First-principles data

crystal  space group  method  atomic volume [Å³/atom]  experiment
Zr₅ZnSb₂  No. 140  DFT-r2SCAN  21.4  -
Rh4Zn2InSn  P4/mmm  DFT-r2SCAN  14.9  -
SrPdGaAl  No. 160  DFT-r2SCAN  23.0  -
MgNiCrO(PO₄)₂  No. 62  r2SCAN+U  11.2  -
Fe₅Ga₃Sn₂  No. 63  DFT-r2SCAN  15.3  -
CaV₃Sb₄  No. 69  DFT-r2SCAN  21.6  -
germanium tetrachloride  No. 14  r2SCAN+rVV10  28.1  volume 29.76 Å³/atom (193 K, diffraction)
SrSbS₃  No. 62  DFT-r2SCAN  23.3  -
VFe₁₄Ga  No. 65  DFT-r2SCAN  11.9  -
MgSnI₄  No. 12  r2SCAN+rVV10  37.8  -
CeZn3  Cmcm  DFT-r2SCAN  19.2  -
CsCo₂PaO₆  No. 63  r2SCAN+U  17.9  -
BaPd₂InSn  No. 129  DFT-r2SCAN  24.6  -
CsSnF₅  No. 123  DFT-r2SCAN  21.0  -
Nd2Pd2O7  Fd-3m  DFT-r2SCAN  12.8  -
RbNaMgBr₄  No. 11  r2SCAN+rVV10  32.3  -
C₁₆H₁₂N₂O₂  No. 2  r2SCAN+rVV10  8.8  volume 9.50 Å³/atom (295 K, diffraction)
Y₈Mg  No. 69  DFT-r2SCAN  32.6  -
Sr₂RhAuIn₄  No. 38  DFT-r2SCAN  25.0  -
BaSr₂F₈  No. 8  DFT-r2SCAN  16.0  -
Ti2TaAl3  Cmmm  DFT-r2SCAN  16.2  -
silver  No. 166  DFT-r2SCAN  17.3  Ag (Fm-3m): volume 17.05 Å³/atom (293 K, diffraction)
Mg2AgAl  Cmcm  DFT-r2SCAN  18.9  -
Ag₂SbAsSe₄  No. 74  DFT-r2SCAN  22.6  -
LiCu₃ZrS₄  No. 215  DFT-r2SCAN  19.4  -
V₁₃Mn₃  No. 38  DFT-r2SCAN  12.9  -
La₄CuIn₃  No. 123  DFT-r2SCAN  29.1  -
RbMn₂Br₆  No. 12  r2SCAN+U+rVV10  34.2  -
Ca₁₂PdZn₆  No. 204  DFT-r2SCAN  29.5  -
BiCr₂GeO₈  No. 65  r2SCAN+U  10.6  -
C₈H₁₁ClOPtS  No. 2  r2SCAN+rVV10  10.6  volume 11.32 Å³/atom (293 K, diffraction)
FrRb₂PdF₅  No. 127  DFT-r2SCAN  20.6  -